| formula | space group | case | method | remark | result | expt. |
|---|---|---|---|---|---|---|
| CuSnO2 | P4mm | sheet, 2 layers | PBE+D3(BJ) | - | average nearest-neighbor distance 2.027 Å; out-of-plane distance between the outermost atoms 5.873 Å; average interlayer spacing 4.326 Å | - |
| MoSeTe | P63mc | neutral Te vacancy, 24-atom cell | rev-vdW-DF2 | - | average outward displacement of the defect's nearest neighbors -0.072 Å; largest displacement of a host atom 0.089 Å | - |
| AgSe<sub>3</sub> | Im-3m, no. 229 | - | revPBE+D3(BJ) | - | computed band gap 0.00 eV | - |
| TiWC | P3m1, no. 156 | (11-20)-oriented surface, 7.5 Å thick layer | PBE | - | E<sub>vac</sub> − E<sub>F</sub> 3.65 eV | - |
| Ag<sub>3</sub>Sb | Pmmn, no. 59 | (1 0 0)-oriented surface, 12.0 Å thick layer | PW91 | - | computed band gap 0.00 eV | bulk Ag3Sb (phase not stated): band gap 0 eV (metallic, no gap) |
| ordered Ge<sub>0.5</sub>Si<sub>2.5</sub>N<sub>4</sub> | I-4, no. 82 | neutral nitrogen vacancy (V<sub>N</sub>) (next to 1 Ge and 2 Si), supercell size: 28 atoms | HSE06@PBE | - | computed largest gap near E<sub>F</sub> 1.711 eV; computed gap between the highest occupied and lowest unoccupied levels 1.020 eV; total spin moment per cell 1 Bohr magnetons; highest spin magnetic moment among all atomic sites 0.168 Bohr magnetons | - |
| HgTe | F-43m | Bi substituting for Te, 6.25% Bi | AM05 | doubtful: the smearing may have much effect on the result | total spin moment per cell 0.006 Bohr magnetons; highest spin magnetic moment among all atomic sites 0.001 Bohr magnetons | - |
| WC-type NbN | P-6m2 | (11-20) surface, 5.9 Å film | r²SCAN+rVV10 | - | E<sub>vac</sub> − E<sub>F</sub> 4.18 eV | NbN (phase not stated): work function 3.92 eV |
| In<sub>3</sub>AsSb<sub>2</sub> | Cmc2<sub>1</sub>, no. 36 | - | PBE | - | DOS within ~0.4 eV of E<sub>F</sub> 0.357 states/eV per atom | - |
| La<sub>2</sub>ScAlO<sub>6</sub> | Cm, no. 8 | - | PBEsol | - | average volume per atom 15.0 Å³/atom | - |
| Ba<sub>3</sub>GaN<sub>3</sub> | - | slab model of the (0001) surface, ca. 8 Å thick, in the ordered crystal's own setting | PBE | - | E<sub>vac</sub> − E<sub>CBM</sub> 2.29 eV | - |
| ZrCoH<sub>3</sub> | Cmcm, no. 63 | (1 0 0)-oriented surface, 5.3 Å thick layer | PBE | - | surface energy γ 1.84 J/m2 | - |
| RuIr | P-6m2, no. 187 | (11-20)-oriented surface, 8.1 Å thick layer | PBE | - | E<sub>vac</sub> − E<sub>F</sub> 4.79 eV | - |
| B1 LiF | - | neutral fluorine self-interstitial (F<sub>i</sub>), supercell size: 32 atoms | PBE | - | total spin moment per cell 1 Bohr magnetons; highest spin magnetic moment among all atomic sites 0.406 Bohr magnetons | - |
| InGa3Al2P6 | P1 | - | PBE | - | computed largest gap near E<sub>F</sub> 1.425 eV; computed gap between the highest occupied and lowest unoccupied levels 1.425 eV | - |
| Bi2Te3 | R-3m | sheet, 1 layer | PBE+D3 | - | E<sub>vac</sub> − E<sub>CBM</sub> 4.19 eV | Bi2Te3 (R-3m): electron affinity 5.2 eV |
| PbSi5C6 | P31m | (10-10) surface, 4.8 Å film | PBE | - | surface energy γ 2.48 J/m2 | - |
| KYS<sub>2</sub> | R-3m, no. 166 | - | r²SCAN | - | average volume per atom 25.9 Å³/atom | volume 25.54 Å³/atom (293 K, diffraction) |
| Ta<sub>2</sub>Nb<sub>3</sub>VN<sub>6</sub> | P3, no. 143 | - | LDA | - | average volume per atom 10.7 Å³/atom | - |
| PdTa2S4Se2 | Cm | - | PBE+D3(BJ) | - | unit cell dimension a 11.88 Å; b-axis lattice constant 3.267 Å; unit-cell parameter c 10.12 Å; density 7.104 g/cm3; average nearest-neighbor distance 2.435 Å; angle β between the conventional lattice vectors a and c 116.1 degrees | - |
| LaYO<sub>3</sub> | C2/m, no. 12 | (0 1 0)-oriented surface, 3.8 Å thick layer | PBE | doubtful: it includes the strain energy of another functional's geometry | surface energy γ 0.88 J/m2 | - |
| MgGeN2 | R3m | (11-20) surface, 4.8 Å film | PBEsol | - | computed minimum direct band gap 0.779 eV | MgGeN2 (Pna21): band gap 4.28 eV (film, optical transmittance) |
| HfVSe<sub>4</sub> | P2/m, no. 10 | - | PBE+D3(BJ) | - | ΔH<sub>f</sub> -0.96 eV per atom | - |
| VFe2Al | Fm-3m | - | RPBE | doubtful | DOS within ~0.2 eV of E<sub>F</sub> 0.081 states/eV per atom | - |